DFT results

We ran hybrid DFT (HSE06) on W substituting for Mo (W_Mo) in a sheet of Cu2MoSe4 (1-in-4 replacement) and found that its calculated max. energy gap near EF is 1.762 eV and its calculated HOMO-LUMO energy gap ΔEHL is 1.762 eV.
When Co substituting for P (Co_P) (site 1 of 5) in BeP2 (C2/c) (1-in-48 replacement) is calculated with DD-RSH-CAM (remark: doubtful: the step to a band edge, which was taken from another method's bands, may not hold here), the calculated max. energy gap near EF is 1.417 eV and the calculated HOMO-LUMO energy gap ΔEHL is 1.417 eV.
When Be substituting for Zn (Be_Zn) in hexagonal ZnTe (P63mc) (1-in-18 replacement) is calculated with M08-SO, the calculated max. energy gap near EF is 4.151 eV and the calculated HOMO-LUMO energy gap ΔEHL is 4.151 eV. When ZnTe (P63mc) is measured, the band gap is 2.3 eV (nanostructure, micro-photoluminescence of single nanowires at room temperature).
We ran WC on a neutral missing Mg atom (V_Mg) in Ba2MgSeO6 (Fm-3m) (40-atom supercell) (remark: doubtful: the moment doesn't fit the electron count, so bands are partly filled on this k-mesh) and found that its calculated max. energy gap near EF is 1.516 eV and its calculated HOMO-LUMO energy gap ΔEHL is 0.000 eV.
When S substituting for Te (S_Te) in Ba2GeTe2F2 (P-4m2) (1-in-8 replacement) is calculated with r2SCANh, the calculated max. energy gap near EF is 1.022 eV and the calculated HOMO-LUMO energy gap ΔEHL is 1.022 eV.
We ran rev-vdW-DF2 on Sr substituting for Cs (Sr_Cs) in CsKZnSn (P21/m) (1-in-8 replacement) and found that its calculated max. energy gap near EF is 0.294 eV and its calculated HOMO-LUMO energy gap ΔEHL is 0.000 eV.
When reidite (ZrSiO4) is calculated with hybrid DFT (HSE06), the calculated max. energy gap near EF is 5.981 eV and the calculated HOMO-LUMO energy gap ΔEHL is 5.981 eV. Measurements on ZrSiO4 (body-centred tetragonal, I41/amd) find a band gap of 6.5 eV (approximate experimental value).
We ran TM on Te substituting for S (site 2 of 3) in Sn4Ge4S3Se5 (Pm) (1 in 6) and found that its calculated max. energy gap near EF is 0.891 eV and its calculated HOMO-LUMO energy gap ΔEHL is 0.891 eV.
We ran DFT (LDA) on Be substituting for Zn (Be_Zn) in kesterite-type Cu2ZnGeS4 (1-in-4 replacement) and found that its calculated max. energy gap near EF is 0.651 eV and its calculated HOMO-LUMO energy gap ΔEHL is 0.651 eV. In the lab, undoped Cu2ZnGeS4 (I-4) shows a band gap of 2.25 eV (single crystal, spectroscopic ellipsometry at room temperature).
We ran hybrid DFT (HSE06) on Si substituting for Ge (Si_Ge) in Li2SnGeS4 (Cm) (1-in-4 replacement) and found that its calculated max. energy gap near EF is 2.715 eV and its calculated HOMO-LUMO energy gap ΔEHL is 2.715 eV.
When Cl substituting for Br (site 1 of 5) in CsHf2Br9 (P2/c) (5.56% Cl) is calculated with r2SCAN0, the calculated max. energy gap near EF is 5.272 eV and the calculated HOMO-LUMO energy gap ΔEHL is 5.272 eV.
We ran hybrid DFT (HSE06) on Ba substituting for La in LaCuHf2N4 (Cmcm) (1 in 6) and found that its calculated max. energy gap near EF is 0.922 eV and its calculated HOMO-LUMO energy gap ΔEHL is 0.000 eV.
When a neutral missing Hg atom (V_Hg) (next to 3 S and 1 Te) in Cd2Hg2STe3 (P3m1) (32-atom supercell) is calculated with DFT (r2SCAN), the calculated max. energy gap near EF is 0.773 eV and the calculated HOMO-LUMO energy gap ΔEHL is 0.000 eV.
We ran hybrid DFT (HSE06) on a neutral interstitial Li atom (Li_i) in MnB2TiO6 (R-3) (40-atom supercell) and found that its calculated max. energy gap near EF is 2.388 eV, its total magnetic moment per cell is 21 μ_B and its maximum spin magnetic moment on a single atom is 4.458 μ_B.
When RuGaF6 (R-3) is calculated with vdW-DF-cx, the calculated max. energy gap near EF is 1.152 eV and the calculated HOMO-LUMO energy gap ΔEHL is 0.049 eV.
We ran r2SCAN+rVV10 on CaGeO3 perovskite (Pnma) and found that its calculated max. energy gap near EF is 2.961 eV and its calculated HOMO-LUMO energy gap ΔEHL is 2.961 eV.
When C substituting for N (C_N) (next to 3 Al and 1 Ga) in In2Ga3Al2N7 (Cm) (1-in-21 replacement) is calculated with DFT (r2SCAN), the calculated max. energy gap near EF is 0.812 eV and the calculated HOMO-LUMO energy gap ΔEHL is 0.443 eV.
We ran MGGAC on the neutral Se self-interstitial (Se_i) in Bi2Sb2Se3Te3 (C2/m) (30-atom supercell) and found that its calculated max. energy gap near EF is 0.712 eV and its calculated HOMO-LUMO energy gap ΔEHL is 0.712 eV.
When clinopyroxene MgGeO3 is calculated with SCAN, the calculated max. energy gap near EF is 3.304 eV and the calculated HOMO-LUMO energy gap ΔEHL is 3.304 eV. Experimentally, MgGeO3 (Pbca) has an optical gap of 5.68 eV (polycrystal, 295 K, diffuse reflectance).
We ran DD-RSH-CAM on a neutral missing Mg atom (V_Mg) in MgY2ZrO6 (P21/c) (40-atom supercell) and found that its calculated max. energy gap near EF is 4.440 eV, its calculated HOMO-LUMO energy gap ΔEHL is 1.400 eV, its total magnetic moment per cell is 2 μ_B and its maximum spin magnetic moment on a single atom is 0.505 μ_B.
We ran hybrid DFT (HSE06) on Ge substituting for As (site 1 of 4) in Ga8As5Sb3 (Pmm2) (1 in 10) and found that its calculated max. energy gap near EF is 0.494 eV and its calculated HOMO-LUMO energy gap ΔEHL is 0.000 eV.
When Cl substituting for F (Cl_F) in KBrF4 (I4/mcm) (1-in-16 replacement) is calculated with DFT (r2SCAN), the calculated max. energy gap near EF is 3.451 eV and the calculated HOMO-LUMO energy gap ΔEHL is 3.451 eV.
When S substituting for As (S_As) in As2Te3 (P-1) (1-in-18 replacement) is calculated with HSE06+D3(BJ) (remark: doubtful), the calculated max. energy gap near EF is 0.265 eV and the calculated HOMO-LUMO energy gap ΔEHL is 0.000 eV. Experiment gives undoped As2Te3 (C2/m) a band gap of 1.0 eV (298 K).
When P substituting for Si (site 8 of 10) in SnGeSi10 (Pmm2) (1 in 20) is calculated with TPSSh, the calculated max. energy gap near EF is 0.461 eV and the calculated HOMO-LUMO energy gap ΔEHL is 0.000 eV.